Relaxed structures from a DFT study of Si on Se's site in WSe2 (P63/mmc)

They can include metastable forms and reference structures, such as a clean host or a free molecule. Learned potentials proposed many of the starting structures, and made any amorphous part.

A periodic cell (Se35SiW18, charge +2), relaxed in HSE06 with forces of up to 0.27 eV/Å left:
54
Lattice="9.9001 0 0 4.95 8.5737 0 0 0 13.1509" pbc="T T T"
Se 4.96 0.95 1.628
Se 1.662 0.951 1.628
Se 8.262 0.953 1.628
Se 3.314 3.811 1.631
Se 6.608 3.811 1.631
Se 9.911 3.811 1.629
Se 4.961 6.667 1.63
Se 8.26 6.668 1.63
Se 11.562 6.669 1.63
W 3.304 1.901 3.273
W 6.603 1.899 3.272
W 9.906 1.901 3.269
W 4.954 4.76 3.276
W 8.252 4.758 3.273
W 11.555 4.758 3.272
W 6.602 7.615 3.275
W 9.905 7.616 3.273
W 13.205 7.617 3.273
Se 1.658 0.957 4.922
Se 4.959 0.954 4.92
Se 8.261 0.957 4.921
Se 3.308 3.812 4.923
Se 6.609 3.811 4.923
Se 9.909 3.812 4.922
Se 4.958 6.67 4.925
Se 8.258 6.67 4.922
Se 11.561 6.671 4.921
Se 3.306 1.913 8.182
Se 6.568 1.899 8.18
Se 8.228 4.772 8.192
Se 11.559 4.778 8.176
Se 6.585 7.605 8.192
Se 9.886 7.603 8.241
Se 13.191 7.614 8.187
Se 4.942 4.751 8.252
Si 9.895 1.896 8.701
W 1.83 0.884 9.877
W 8.082 0.887 9.869
W 4.942 0.969 9.866
W 3.251 3.795 9.866
W 6.633 3.777 9.865
W 9.915 4.004 9.874
W 4.939 6.697 9.866
W 8.19 6.653 9.865
W 11.592 6.657 9.867
Se 9.896 1.909 11.317
Se 4.943 4.752 11.472
Se 8.219 4.785 11.541
Se 6.59 7.59 11.543
Se 9.887 7.608 11.483
Se 13.189 7.599 11.544
Se 3.327 1.924 11.556
Se 6.553 1.913 11.554
Se 11.572 4.791 11.56

A periodic cell (Se35SiW18, net moment 2 μB), relaxed in HSE06 with forces of up to 0.17 eV/Å left:
54
Lattice="9.9001 0 0 4.95 8.5737 0 0 0 13.1509" pbc="T T T"
Se 9.903 3.812 1.65
Se 1.653 0.952 1.65
Se 4.953 0.953 1.654
Se 8.252 0.953 1.652
Se 3.302 3.811 1.654
Se 6.602 3.81 1.654
Se 4.952 6.67 1.654
Se 8.251 6.668 1.654
Se 11.553 6.669 1.654
W 3.296 1.899 3.306
W 6.599 1.9 3.306
W 9.898 1.901 3.299
W 4.948 4.759 3.305
W 8.249 4.756 3.305
W 11.546 4.757 3.305
W 6.596 7.619 3.305
W 9.897 7.616 3.304
W 13.198 7.619 3.306
Se 1.644 0.958 4.958
Se 4.952 0.952 4.953
Se 8.262 0.958 4.959
Se 3.303 3.811 4.952
Se 6.603 3.81 4.954
Se 9.903 3.801 4.958
Se 4.952 6.669 4.954
Se 8.252 6.668 4.953
Se 11.552 6.668 4.953
Se 6.596 1.895 8.147
Se 13.19 7.621 8.147
Se 3.291 1.915 8.155
Si 9.857 1.868 8.207
Se 8.268 4.742 8.174
Se 11.555 4.744 8.155
Se 4.951 4.761 8.181
Se 6.593 7.646 8.173
Se 9.892 7.613 8.174
W 1.673 0.996 9.828
W 4.951 0.965 9.816
W 8.244 0.952 9.806
W 3.287 3.8 9.819
W 6.614 3.785 9.809
W 9.947 3.812 9.831
W 4.937 6.692 9.807
W 8.246 6.666 9.818
W 11.561 6.66 9.816
Se 4.96 4.768 11.445
Se 3.315 1.91 11.488
Se 6.593 1.904 11.477
Se 9.894 1.901 11.466
Se 8.254 4.755 11.466
Se 11.564 4.769 11.49
Se 6.596 7.627 11.464
Se 9.895 7.614 11.457
Se 13.198 7.612 11.475

A periodic cell (Se35SiW18), relaxed in HSE06 with forces of up to 0.12 eV/Å left:
54
Lattice="9.9001 0 0 4.95 8.5737 0 0 0 13.1509" pbc="T T T"
Se 1.654 0.951 1.639
Se 4.951 0.953 1.643
Se 8.25 0.951 1.638
Se 3.301 3.811 1.646
Se 6.599 3.811 1.645
Se 9.902 3.813 1.639
Se 4.951 6.666 1.645
Se 8.251 6.668 1.644
Se 11.551 6.668 1.643
W 3.295 1.899 3.296
W 6.599 1.899 3.294
W 9.897 1.901 3.284
W 4.946 4.757 3.299
W 8.248 4.756 3.295
W 11.545 4.757 3.296
W 6.595 7.617 3.296
W 9.897 7.617 3.294
W 13.196 7.618 3.295
Se 1.643 0.957 4.945
Se 4.952 0.951 4.943
Se 8.26 0.957 4.944
Se 3.299 3.808 4.946
Se 6.603 3.807 4.945
Se 9.902 3.801 4.946
Se 4.951 6.669 4.945
Se 8.253 6.668 4.943
Se 11.551 6.669 4.943
Se 3.314 1.907 8.145
Se 6.586 1.901 8.143
Se 8.23 4.773 8.143
Se 11.564 4.771 8.145
Se 6.602 7.599 8.141
Se 13.192 7.609 8.142
Se 4.956 4.766 8.183
Se 9.891 7.612 8.191
Si 9.913 1.914 8.572
W 1.778 0.88 9.823
W 8.145 0.892 9.818
W 4.955 0.984 9.819
W 3.294 3.805 9.811
W 6.622 3.795 9.813
W 9.902 3.963 9.823
W 8.216 6.649 9.821
W 4.951 6.698 9.812
W 11.584 6.655 9.819
Se 9.906 1.908 11.345
Se 4.954 4.764 11.444
Se 9.893 7.611 11.444
Se 3.328 1.917 11.494
Se 6.578 1.91 11.495
Se 8.218 4.775 11.499
Se 11.58 4.777 11.495
Se 6.598 7.586 11.499
Se 13.197 7.596 11.493

A periodic cell (Se35SiW18, charge -1, net moment 1 μB), relaxed in DD-RSH-CAM:
54
Lattice="9.9001 0 0 4.95 8.5737 0 0 0 13.1509" pbc="T T T"
Se 1.652 0.952 1.64
Se 4.952 0.954 1.641
Se 8.252 0.953 1.64
Se 3.3 3.81 1.643
Se 6.602 3.81 1.642
Se 9.902 3.811 1.639
Se 4.951 6.668 1.642
Se 8.251 6.668 1.642
Se 11.552 6.668 1.641
W 3.295 1.899 3.299
W 6.599 1.899 3.298
W 9.897 1.901 3.294
W 4.946 4.757 3.298
W 8.248 4.756 3.298
W 11.545 4.757 3.299
W 6.595 7.618 3.298
W 9.897 7.616 3.297
W 13.197 7.618 3.298
Se 1.645 0.956 4.958
Se 4.952 0.952 4.953
Se 8.259 0.956 4.958
Se 3.301 3.809 4.953
Se 6.602 3.809 4.953
Se 9.902 3.803 4.958
Se 4.951 6.668 4.952
Se 8.252 6.668 4.952
Se 11.552 6.668 4.953
Se 3.289 1.903 8.162
Se 6.61 1.903 8.159
Se 4.95 4.761 8.165
Se 8.249 4.753 8.166
Se 11.546 4.752 8.163
Se 6.593 7.622 8.165
Se 9.898 7.617 8.177
Se 13.205 7.627 8.161
Si 9.903 1.906 8.282
W 1.672 0.942 9.826
W 8.244 0.949 9.824
W 4.957 0.966 9.822
W 3.309 3.814 9.815
W 6.6 3.812 9.818
W 9.903 3.837 9.827
W 4.953 6.667 9.818
W 8.246 6.667 9.823
W 11.566 6.668 9.822
Se 3.311 1.914 11.478
Se 6.591 1.913 11.481
Se 9.903 1.905 11.459
Se 4.948 4.759 11.471
Se 8.231 4.763 11.479
Se 11.567 4.764 11.478
Se 6.592 7.601 11.48
Se 9.899 7.618 11.464
Se 13.206 7.606 11.48

A periodic cell (Se35SiW18, charge -2), relaxed in DD-RSH-CAM:
54
Lattice="9.9001 0 0 4.95 8.5737 0 0 0 13.1509" pbc="T T T"
Se 1.647 0.956 1.647
Se 4.954 0.952 1.649
Se 8.258 0.956 1.649
Se 3.3 3.806 1.649
Se 6.607 3.804 1.647
Se 9.904 3.804 1.646
Se 4.951 6.673 1.648
Se 11.556 6.666 1.648
Se 8.248 6.664 1.651
W 3.295 1.893 3.304
W 6.603 1.895 3.304
W 9.899 1.902 3.312
W 8.254 4.75 3.302
W 4.951 4.759 3.292
W 11.544 4.755 3.303
W 6.595 7.625 3.303
W 9.9 7.614 3.3
W 13.198 7.622 3.302
Se 4.954 0.946 4.957
Se 1.643 0.958 4.979
Se 8.262 0.956 4.982
Se 3.308 3.809 4.95
Se 6.6 3.808 4.953
Se 9.904 3.796 4.976
Se 4.951 6.665 4.953
Se 8.253 6.666 4.952
Se 11.552 6.668 4.955
Si 9.897 1.901 8.143
Se 3.272 1.899 8.193
Se 6.627 1.9 8.188
Se 8.261 4.738 8.204
Se 11.535 4.736 8.196
Se 4.947 4.757 8.188
Se 6.585 7.637 8.203
Se 9.9 7.617 8.203
Se 13.211 7.639 8.192
W 1.625 0.97 9.845
W 4.959 0.961 9.844
W 8.288 0.972 9.841
W 3.311 3.813 9.841
W 6.593 3.812 9.842
W 9.904 3.782 9.848
W 4.951 6.657 9.843
W 8.251 6.669 9.847
W 11.56 6.668 9.845
Se 3.302 1.904 11.488
Se 6.602 1.907 11.49
Se 9.9 1.902 11.514
Se 4.946 4.755 11.498
Se 8.24 4.753 11.489
Se 11.556 4.757 11.489
Se 6.589 7.613 11.488
Se 9.902 7.618 11.486
Se 13.206 7.615 11.491

A periodic cell (Se35SiW18, charge +2), relaxed in DD-RSH-CAM with forces of up to 0.11 eV/Å left:
54
Lattice="9.9001 0 0 4.95 8.5737 0 0 0 13.1509" pbc="T T T"
Se 1.666 0.951 1.682
Se 4.957 0.956 1.689
Se 8.258 0.952 1.678
Se 3.308 3.807 1.69
Se 6.609 3.806 1.688
Se 9.908 3.815 1.679
Se 4.959 6.667 1.688
Se 8.259 6.669 1.69
Se 11.56 6.667 1.688
W 3.299 1.898 3.349
W 6.607 1.893 3.344
W 9.908 1.901 3.326
W 4.955 4.754 3.344
W 8.254 4.754 3.342
W 11.547 4.752 3.345
W 6.598 7.617 3.343
W 9.906 7.618 3.341
W 13.201 7.624 3.343
Se 1.641 0.964 4.99
Se 4.963 0.953 4.99
Se 8.279 0.964 4.989
Se 3.309 3.812 4.988
Se 6.613 3.807 4.986
Se 9.909 3.791 4.99
Se 4.958 6.671 4.984
Se 8.261 6.669 4.983
Se 11.561 6.671 4.986
Se 8.216 4.778 8.126
Se 6.59 7.583 8.111
Se 3.265 1.875 8.168
Se 6.641 1.917 8.191
Si 9.932 1.959 8.174
Se 4.945 4.772 8.169
Se 11.522 4.761 8.158
Se 9.887 7.622 8.159
Se 13.22 7.619 8.174
W 1.567 0.866 9.792
W 4.954 0.966 9.806
W 8.337 0.951 9.833
W 3.285 3.811 9.799
W 6.623 3.846 9.813
W 9.828 3.819 9.796
W 4.989 6.706 9.822
W 8.238 6.67 9.816
W 11.548 6.675 9.808
Se 3.259 1.891 11.433
Se 6.611 1.907 11.455
Se 9.906 1.915 11.496
Se 4.935 4.766 11.461
Se 8.222 4.771 11.506
Se 11.53 4.753 11.453
Se 6.598 7.609 11.517
Se 9.89 7.629 11.463
Se 13.184 7.614 11.473

A periodic cell (Se35SiW18, net moment 2 μB), relaxed in DD-RSH-CAM:
54
Lattice="9.9001 0 0 4.95 8.5737 0 0 0 13.1509" pbc="T T T"
Se 1.654 0.952 1.643
Se 4.953 0.954 1.646
Se 8.252 0.953 1.644
Se 3.303 3.811 1.646
Se 6.603 3.811 1.645
Se 9.903 3.813 1.642
Se 4.952 6.669 1.645
Se 8.252 6.669 1.645
Se 11.553 6.67 1.646
W 3.296 1.9 3.301
W 6.599 1.9 3.302
W 9.898 1.901 3.295
W 4.948 4.759 3.301
W 8.248 4.757 3.3
W 11.546 4.758 3.3
W 6.596 7.618 3.301
W 9.897 7.616 3.3
W 13.198 7.618 3.301
Se 1.646 0.957 4.957
Se 4.952 0.952 4.953
Se 8.261 0.958 4.957
Se 3.303 3.811 4.953
Se 6.603 3.811 4.954
Se 9.903 3.803 4.956
Se 4.953 6.669 4.954
Se 8.253 6.668 4.954
Se 11.552 6.669 4.953
Se 6.594 1.896 8.147
Se 13.19 7.62 8.148
Se 3.291 1.915 8.155
Si 9.854 1.866 8.219
Se 8.267 4.741 8.172
Se 11.555 4.743 8.156
Se 4.951 4.761 8.178
Se 6.593 7.645 8.171
Se 9.892 7.612 8.171
W 1.678 0.994 9.834
W 4.95 0.962 9.819
W 8.24 0.952 9.813
W 3.291 3.803 9.822
W 6.612 3.787 9.813
W 9.945 3.815 9.838
W 4.938 6.689 9.812
W 8.248 6.667 9.821
W 11.559 6.661 9.819
Se 3.316 1.912 11.496
Se 6.589 1.907 11.485
Se 9.895 1.9 11.472
Se 4.96 4.768 11.454
Se 8.252 4.756 11.475
Se 11.566 4.768 11.498
Se 6.596 7.625 11.473
Se 9.894 7.613 11.466
Se 13.199 7.608 11.482

A periodic cell (Se35SiW18), relaxed in DD-RSH-CAM with forces of up to 0.11 eV/Å left:
54
Lattice="9.9001 0 0 4.95 8.5737 0 0 0 13.1509" pbc="T T T"
Se 1.655 0.95 1.645
Se 4.952 0.954 1.65
Se 8.249 0.951 1.644
Se 9.902 3.814 1.645
Se 3.301 3.81 1.653
Se 6.6 3.811 1.653
Se 4.951 6.666 1.653
Se 8.251 6.668 1.651
Se 11.552 6.668 1.65
W 3.295 1.899 3.307
W 6.599 1.898 3.305
W 9.897 1.901 3.292
W 4.945 4.756 3.31
W 8.248 4.755 3.305
W 11.544 4.757 3.306
W 6.595 7.618 3.306
W 9.897 7.617 3.304
W 13.196 7.618 3.305
Se 1.641 0.958 4.958
Se 4.953 0.952 4.956
Se 8.264 0.959 4.957
Se 3.299 3.808 4.959
Se 6.604 3.807 4.958
Se 9.902 3.799 4.96
Se 4.951 6.67 4.957
Se 8.253 6.668 4.955
Se 11.552 6.669 4.956
Se 3.31 1.906 8.139
Se 6.588 1.903 8.137
Se 8.23 4.772 8.138
Se 11.561 4.769 8.139
Se 6.6 7.598 8.136
Se 13.195 7.61 8.136
Se 4.954 4.764 8.163
Se 9.892 7.613 8.175
Si 9.914 1.914 8.505
W 1.753 0.893 9.813
W 8.172 0.907 9.807
W 4.956 0.978 9.81
W 3.301 3.809 9.801
W 6.612 3.803 9.803
W 9.902 3.932 9.814
W 4.952 6.684 9.803
W 8.225 6.654 9.813
W 11.578 6.66 9.81
Se 9.906 1.907 11.369
Se 4.951 4.761 11.446
Se 9.894 7.613 11.444
Se 3.324 1.917 11.481
Se 6.582 1.913 11.482
Se 8.219 4.772 11.487
Se 11.578 4.774 11.482
Se 6.594 7.586 11.488
Se 13.201 7.598 11.481
